Simulation summary

C15 TiCr2, under an applied pressure of 12 GPa
functional: r2SCAN-L
volume per atom: 13 Å^3/atom
experiment: TiCr2 (P63/mmc) at ambient pressure: volume 14.05 Å³/atom (diffraction)

Pb2CdSn3S6 [C2/m]
functional: PET-MAD-S 1.6 (machine-learned potential)
formation energy per atom: -0.6 eV/atom

Sr2ZrSnO6 [C2/m], using the Sr2ZrTiO6 cell parameters
functional: DFT-r2SCAN
mean nearest-neighbour distance: 2.114 Å
mean Sn-site bond distance (CN = 6): 2.026 Å

Co3NiAl2 [Cm], -0.8% (100) biaxial strain
functional: MACE-MPA-0 (machine-learned potential)
volume per atom: 12 Å^3/atom

Ni6AlTe2 [I4mm], -1.5% uniaxial strain along [001]
functional: DFT-r2SCAN
electronic DOS in a window of about ±0.2 eV centered on the Fermi energy: 0.597 states/eV per atom
ΔE vs. the undeformed cell: 0.670 meV per atom
tension-positive uniaxial stress: -0.847 GPa

CoPdCu4Zn6 [I4/mmm]
functional: HISS
calculated band gap E_g: 0.0 eV

PbGeAs2 [Fdd2]
functional: DFT-PBEsol
mass density: 7.338 g/cc
mean nearest-neighbour distance: 2.574 Å
a-axis length: 8.128 Å
lattice parameter b: 10.72 Å
mean Pb-site bond distance (CN = 4): 2.914 Å

TaCoSe5 [Cmcm], +0.75% uniaxial strain parallel to [100]
functional: rVV10
volume per atom: 22 Å^3/atom

Li4Zn3 [R-3m], C2/m before relaxation
functional: rMS-RPBEl
remark: doubtful: it includes the strain energy of another functional's geometry
formation energy per atom: -0.2 eV/atom

LiCaLuF6 [P3], -0.8% uniaxial strain parallel to [1-100]
functional: SG4
calculated band gap E_g: 7.7 eV

Na2ScFeO4 [P2/m]
functional: PBEsol+DMFT
max. long-lived d moment (PM state): 4.730 Bohr magnetons
largest unscreened (instantaneous) d-shell local moment: 4.755 Bohr magnetons

Fe5PtPdNi [Immm]
functional: MACE-MPA-0 (machine-learned potential)
transverse wave speed c_T in a polycrystalline solid: 2.413 km/s
Θ_D (elastic): 343.6 K